First-principles data

When lonsdaleite Ge (-2.4% biaxial strain in the (10-10) plane, other dimensions held) is calculated with MACE-MPA-0+D3(BJ) (machine-learned potential), the E$_{strain}$ is 17.52 meV per atom and the mean in-plane stress σ$_∥$ (positive = tensile) is -5.347 GPa. We ran GW (G0W0@PBE) on Ru$_4$GeSi$_3$ in R3 (-1.5% uniaxial strain along [0001]) (remark: doubtful: the step to a band edge, which was taken from another method's bands, may not hold here) and found that its calculated minimum direct band gap is 0.376 eV. When ruthenium oxide (RuO$_4$) in C2/c (at 4 GPa) is calculated with r²SCAN+D3(BJ), the cell volume per atom is 12.6 Å^3/atom. We ran PBE on CsICl2 in R-3m and found that its cell volume per atom is 37.8 Å^3/atom. Experiment gives it a volume of 35.27 Å³/atom (diffraction). We ran PBE on YPb$_3$ intermetallic in Pm$\bar{3}$m (remark: doubtful: the k-mesh, or the interpolation on it, may be too coarse) and found that its density of states within about 0.2 eV of the Fermi energy is 0.529 states/eV per atom and its average Fermi velocity is 5.965 10⁵ m/s. We ran PBEsol on indium gallium oxide (InGaO$_3$) in R3c (+4.5% uniaxial strain along [0001], other dimensions held) and found that its E$_{strain}$ is 15.79 meV per atom and its applied uniaxial stress (σ > 0 for tension) is 9.933 GPa. When MnFe$_2$Ni$_9$ intermetallic in Cmmm is calculated with PBEsol, the net magnetic moment μ is 1.19 μB/atom. We ran PBEsol on ZnSe in P6222 and found that its cell volume per atom is 20.2 Å^3/atom. Experimentally, ZnSe (F-43m) has a volume of 22.55 Å³/atom (diffraction). We ran r2SCAN on a sheet of CdPSe3 (+1% biaxial strain in its plane) (remark: doubtful) and found that its EA is 4.25 eV. When Nb3W3PtAl in R3 is calculated with SevenNet-l3i5 (machine-learned potential), the elastic stiffness coefficient c$_{44}$ is 85.14 GPa, the Voigt-Reuss-Hill Poisson ratio ν$_{VRH}$ is 0.350, the aggregate compressional wave velocity V$_P$ is 4.728 km/s, the v$_t$ (polycrystal) is 2.270 km/s and the Debye characteristic temperature from elastic data is 297.2 K. We ran PET-OMat-S (machine-learned potential) on Ir$_2$Pd intermetallic in I4/mmm (+1.6% biaxial strain in the (001) plane, other dimensions held) (remark: without LO-TO splitting) and found that its highest-frequency Γ mode without LO–TO splitting is 180 cm-1. When Cs2PdI2F4 in C2/m (+1.2% biaxial strain in the (010) plane) is calculated with PBE, the calculated electronic band gap is 0.75 eV. When Ba2TiSnO6 in P4/mmm (+2.4% uniaxial strain along [001]) is calculated with SevenNet-0 (machine-learned potential), the E$_{strain}$ is 4.836 meV per atom and the applied uniaxial stress (σ > 0 for tension) is 4.503 GPa. We ran GFN1-xTB (tight binding) on tin carbide (SnC$_7$) in P$\bar{4}$3m (remark: without LO-TO splitting) and found that its highest-frequency Γ mode without LO–TO splitting is 1262 cm-1. We ran SevenNet-l3i5 (machine-learned potential) on cadmium hafnium zirconium oxide (Cd$_2$HfZrO$_6$) in P4/mmm and found that its lowest ω$_{opt}$(Γ) (< 0 if imaginary) is -172.7 cm-1. We ran PET-OMat-S (machine-learned potential) on cobalt tungsten phosphide (CoWP) in Pnma (-2.4% biaxial strain in the (001) plane) and found that its cell volume per atom is 11.9 Å^3/atom. We ran PBE on orthorhombic PdGe (-2.25% uniaxial strain along [001], other dimensions held) (remark: doubtful: the k-mesh, or the interpolation on it, may be too coarse) and found that its density of states within about 0.2 eV of the Fermi energy is 0.242 states/eV per atom. When TaVMoP3 in P-6 is calculated with PET-OMAD-S (machine-learned potential), the heat of formation is -0.91 eV per atom. When rock-salt InAs in Fm-3m is calculated with PBEsol, the density of states within about 0.2 eV of the Fermi energy is 0.564 states/eV per atom, the average Fermi velocity is 8.425 10⁵ m/s, the Hill-averaged shear modulus G$_H$ is 27.98 GPa, the Young's modulus (Voigt–Reuss–Hill average) is 74.29 GPa and the E − E$_{WZ}$ is 132.4 meV per atom. Measurements on InAs (F-43m) find a shear modulus of 28 GPa and a Young's modulus of 74 GPa. When YGaN2 in P-3m1 is calculated with PBEsol, the heat of formation is -0.90 eV per atom. When zinc indium aluminum oxide (Zn$_2$InAl$_3$O$_8$) in Cm is calculated with PBE, the shortest O nearest-neighbour distance is 1.827 angstrom and the longest O–neighbour distance in the first coordination sphere is 2.232 angstrom. When magnesium zinc oxide (MgZn$_3$O$_4$) in P3m1 (-3.6% biaxial strain in the (0001) plane) is calculated with PET-OMat-S+D3(BJ) (machine-learned potential), the E$_{strain}$ is 21.48 meV per atom and the mean in-plane stress σ$_∥$ (positive = tensile) is -8.066 GPa. We ran PBEsol on PbSi$_7$C$_5$Ge$_3$ in Pm and found that its avg. 1NN shell distance (Pb site) is 2.841 angstrom. We ran TPSS on Zr$_2$Al intermetallic in I4/mcm and found that its calculated electronic band gap is 0.00 eV. As measured, Zr2Al (phase not stated) has a band gap of 0 eV (metallic, no gap).